Simulation summary

formula & space group & system & theory & remark & result & experiment \\
\hline
RhTi₂ & I4/mmm & - & HSE06 & - & electronic DOS in a window of about ±0.2 eV centered on the Fermi energy 0.321 states/eV per atom; avg. Fermi velocity v_F 5.575 10⁵ m/s & - \\
Co7LiCu4 & Pmm2 & - & r²SCAN & - & calculated energy band gap 0.00 eV & - \\
AsC₂SeSn₄ & P-6m2 & - & PBEsol & - & E_f 0.56 eV per atom & - \\
IrLaSi & P2₁3 & external pressure of 0.5 GPa & OFR2 & - & electronic DOS in a window of about ±0.4 eV centered on the Fermi energy 0.389 states/eV per atom & - \\
I₂Pb₃SSe & Cm & - & r2SCAN+rVV10 & - & calculated energy band gap 1.69 eV & - \\
NbMnPd6 & P4/mmm & at 10 GPa & PBEsol & - & single-crystal elastic constant C13 202.2 GPa; single-crystal elastic constant C33 340.7 GPa; single-crystal elastic constant C44 142.3 GPa; largest single-site spin moment (m_max) 3.978 Bohr magnetons; ν_VRH 0.314; longitudinal wave speed c_L in a polycrystal 5.814 km/s & - \\
HfIr2Cu & P4/mmm & - & r²SCAN & - & θ_D^el 340.2 K & - \\
SSeTe₂Zn₄ & I-4 & - & PBEsol & - & electron band mass 0.10 m_e & - \\
Se₄SnTe₂W₂ & P3m1 & - & HSE06 & - & calculated energy band gap 0.00 eV & - \\
AsCsNa₂Se₄ & I-42m & - & PET-OMat-S (machine-learned potential) & - & bulk modulus B_0 17 GPa & - \\
ε-FeSi-type NiSi & - & +1.5% shear deformation between [001] and [110] & PBEsol & - & electronic DOS in a window of about ±0.2 eV centered on the Fermi energy 0.331 states/eV per atom; energy relative to the unstrained structure 0.619 meV/atom; shear stress 1.107 GPa & - \\
AgCu₅Ni₂ & C2/m & under biaxial strain of -1% in the (010) plane & PBEsol & - & spin polarization near E_F -7.46 %; largest single-site spin moment (m_max) 0.127 Bohr magnetons; average in-plane normal stress (+ tensile, − compressive) -2.737 GPa & - \\
Be₃HgS₃Te & P3m1 & - & MACE-MPA-0 (machine-learned potential) & - & bulk modulus B_0 75 GPa & - \\
Ga3Al5N7As & P3m1 & - & PET-OMat-S (machine-learned potential) & - & E_f -0.94 eV per atom & - \\
LuScSi₂ & Amm2 & - & PET-OMat-S (machine-learned potential) & without LO-TO splitting & highest Γ-point phonon frequency 367 cm-1 & - \\
In₇Te₁₀ & R32 & - & PBEsol & - & volume per atom 35.4 Å³ per atom & volume 35.52 Å³/atom (diffraction) \\
AuIn₃Pd₅ & P6₃/mcm & external pressure of 2.5 GPa & PBEsol & - & electronic DOS in a window of about ±0.4 eV centered on the Fermi energy 0.356 states/eV per atom & - \\
C₆Ti₅ & Cmmm & - & r²SCAN & - & calculated density 4.649 g cm⁻³; mean NN distance 1.986 angstrom; cell parameter a 3.087 angstrom; cell length b 24.45 angstrom; c-axis length 2.948 angstrom; mean first-shell distance ⟨R⟩ for the C site 2.056 angstrom & - \\
LiNbO3-type LiO₃Ta & - & - & r²SCAN & - & calculated energy band gap 4.29 eV & band gap 4.7 eV \\
Co₂Ru₃ & I4/mmm & -1.2% [001] uniaxial strain & LDA & - & energy relative to the unstrained structure 1.620 meV/atom; stress along the uniaxial loading direction (positive for tension) -3.579 GPa & - \\
HfO₄Pt & Cmmm & input structure: Cmmm, No. 65 & SevenNet-0+D3(BJ) (machine-learned potential) & without LO-TO splitting & highest Γ-point phonon frequency 759 cm-1 & - \\
GeHfRu & Pnma & under biaxial strain of -0.5% in the (100) plane & PBEsol & - & electronic DOS in a window of about ±0.4 eV centered on the Fermi energy 0.468 states/eV per atom; energy relative to the unstrained structure 1.033 meV/atom; average in-plane normal stress (+ tensile, − compressive) -1.871 GPa & - \\
Ag₄Au & Immm & - & optPBE-vdW & - & volume per atom 18.0 Å³ per atom & - \\
Cs₄In₄Po₃Te & Cm & - & PET-MAD-S 1.6 (machine-learned potential) & - & bulk modulus B_0 17 GPa & - \\